Simulation summary

[r²SCAN] epsilon-tantalum(III) nitride (P-62m, no. 189): shear modulus G = 199 GPa, E = 497 GPa, Poisson's ratio ν = 0.25, ρ = 14.3 g/cc, bulk modulus = 327 GPa, universal elastic anisotropy (AU) = 0.11 [observed: Young's modulus = 575.65 GPa (ε, 293 K), density = 14.3 g/cm³ (ε, hexagonal), bulk modulus = 288 GPa (powder, synchrotron X-ray diffraction in a diamond anvil cell)]